HSE06 run on ZrCu2Zn in Fm-3m, (110) surface, 6.5 Å film finished: calculated band gap = 0.00 eV
LDA run on (001) BiCa2Na3O6 surface in Fddd, orthorhombic, 5.0 Å slab finished: calculated band gap = 1.48 eV
HISS+SOC run on (001) Ruddlesden-Popper Cd2Rb3Cl7 surface, 13.1 Å slab finished: calculated band gap = 4.51 eV
GGA-PBEsol run on CoSbS in P21/c finished: calculated band gap = 0.00 eV [observed: CoSbS (Pbca): band gap = 0.69 eV (polycrystal, Arrhenius slope of the intrinsic resistivity above 700 K)]
HSEsol run on Sn2AgPd, (11-20) surface slab, thickness of about 10 Å, with substitution of the outermost Sn by Sb finished: calculated band gap = 0.00 eV
LDA run on Sn3Se2S4, sheet finished: calculated band gap = 1.21 eV
r²SCAN run on (010) Au5Hf surface in Cmmm, orthorhombic, 6.0 Å slab finished: calculated band gap = 0.00 eV
HSE06+D3(BJ) run on PbBaI in R-3m, rhombohedral, ultrathin sheet, 2 monolayers finished: calculated band gap = 0.00 eV
HSE06 run on (10-10) ordered Cd0.5Hg0.5S surface in R-3m, rhombohedral, 5.9 Å slab finished: calculated band gap = 1.03 eV
BEEF-vdW run on InPt2Sc2 in P4/mbm, tetragonal finished: calculated band gap = 0.00 eV
r²SCAN run on Al2GaPdIr2Ta3 in Amm2, orthorhombic finished: calculated band gap = 0.00 eV
HSE06 run on VNb2C2, (001) surface slab, approximately 11 Å thick, indexed in the ordered unit cell, with Ta on the outermost V sites finished: calculated band gap = 0.00 eV
HSE06 run on Ru5Ta2W in Fmm2, orthorhombic finished: calculated band gap = 0.00 eV
r2SCAN+D3(BJ) run on BiSb3S2Te4 in Pm, sheet, 1 layer finished: calculated band gap = 0.99 eV
HSE06 run on thoreaulite (SnTa2O6) finished: calculated band gap = 3.13 eV
GGA-PBEsol run on Mg3Zr4, (101) film, about 9 Å thick ({771} on the underlying cubic axes), with Li for the outermost Mg finished: calculated band gap = 0.00 eV
CAM-B3LYP run on ordered K0.5Rb1.5Al2As2O in P1, triclinic finished: calculated band gap = 5.20 eV
GGA-PBEsol run on Ag4PdMg5, (101) surface slab, ~13 Å thick ({510} of the parent cubic lattice), outermost Ag replaced by Li finished: calculated band gap = 0.00 eV
r²SCAN run on TiMnFeCo in F-43m, (110) surface, 6.1 Å film (remark: doubtful) finished: calculated band gap = 0.00 eV
GGA-PBEsol run on Ba4Zn2Bi3Sb in Cm finished: calculated band gap = 0.00 eV
HSE12s+SOC run on Ta3Ru2Al in P4/mmm, (110) surface, 6.3 Å film finished: calculated band gap = 0.00 eV
optB86b-vdW run on TaYN2O in Pmc21, orthorhombic finished: calculated band gap = 2.48 eV [observed: TaYN2O (alloy, Pnma): band gap = 2.1 eV (diffuse reflectance)]
HSE06 run on AlGaBAs3 in Imm2, orthorhombic finished: calculated band gap = 1.42 eV
HSE06 run on AlCuCoIr, (110) surface slab, with a thickness of about 8 Å finished: calculated band gap = 0.00 eV
HSE06 run on Al2InNP2 in I-4m2, tetragonal finished: calculated band gap = 1.05 eV
GGA-PBEsol run on HfTa2Mn3 in P4/mmm finished: calculated band gap = 0.00 eV
HISS run on (11-20) ordered BaCd0.5Zn0.5OS surface in P3m1, trigonal, 4.1 Å slab finished: calculated band gap = 3.99 eV
r²SCAN run on CuZnAg4La8Mg2 in P2/m, monoclinic finished: calculated band gap = 0.00 eV
HSE06 run on (11-20) LuKO2 surface in P63/mmc, hexagonal, 8.4 Å slab finished: calculated band gap = 2.92 eV
HISS run on SnPdSe4 in C2/m, monoclinic finished: calculated band gap = 0.56 eV
LDA run on (11-20) TaLiO2 surface in P63/mmc, hexagonal, 4.3 Å slab finished: calculated band gap = 0.00 eV
HSE06 run on Rh5RuMoTa in Amm2, orthorhombic finished: calculated band gap = 0.00 eV